DFT results

1. wurtzite gallium nitride, -2% [11̄00] uniaxial strain: DFT-PBEsol lattice constant a 3.139 Å, lattice constant c 5.199 Å, density 6.183 g/cm³, mean distance to the nearest neighbour 1.932 Å, shortest distance from Ga to its first shell of neighbours 1.932 Å, longest distance from Ga to its first shell of neighbours 1.950 Å; vs experimental value: unstrained GaN (wurtzite, P63mc): a = 3.188, c = 5.183 Å, density 6.15 g/cm³ (300 K)